Within HSE06, CoNi₃Se₄ (cobalt nickel selenide) (space group P4̄3m, No. 215) ((110) plane strained biaxially by -1.5%, remaining dimensions unchanged) (remark: doubtful) is found to have a largest atomic spin magnetic moment of 2.154 Bohr magnetons.
Within TPSS, Mg2VO3 (space group Immm) is found to have a largest atomic spin magnetic moment of 2.375 Bohr magnetons.
Within GGA-PBEsol, La₂TiNiO₆ (lanthanum titanium nickel oxide) (space group R3̄, No. 148) is found to have a largest atomic spin magnetic moment of 1.506 Bohr magnetons. In the lab, La2TiNiO6 (P21/c) shows an ordered moment of 2.05 μB (for Ni, 1.5 K, neutron powder diffraction).
Within r²SCAN, CrNiF₆ (chromium nickel fluoride) (space group R3̄, No. 148) (-2% equibiaxial strain in (0001)) is found to have a largest atomic spin magnetic moment of 1.823 Bohr magnetons, an energy relative to the unstrained structure of 1.657 meV atom⁻¹ and a direction-averaged in-plane stress σ_ip (positive for tension) of -1.240 GPa.
CoInAlSe₄ (cobalt indium aluminum selenide) (space group I4̄, No. 82) was studied in PBEsol+SOC, where its largest atomic spin magnetic moment equals 2.232 Bohr magnetons and its max. abs. orbital moment on a single atom equals 0.183 Bohr magnetons.
Within mBEEF, MnCu₂SO₆ (space group R3, No. 146) is found to have a largest atomic spin magnetic moment of 4.497 Bohr magnetons.
Rb₃NiO₂ (rubidium nickel oxide) (space group P4₂/mnm, No. 136) was studied in r²SCAN-L, where its largest atomic spin magnetic moment equals 0.789 Bohr magnetons.
Within LDA, LiMnAs (lithium manganese arsenide) (space group P4/nmm, No. 129) (+0.5% equibiaxial strain in (100)) is found to have a largest atomic spin magnetic moment of 3.527 Bohr magnetons. In experiments on LiMnAs (P4/nmm), the ordered moment is 3.72 μB (for Mn, at 1.6 K, by neutron diffraction, on a powder).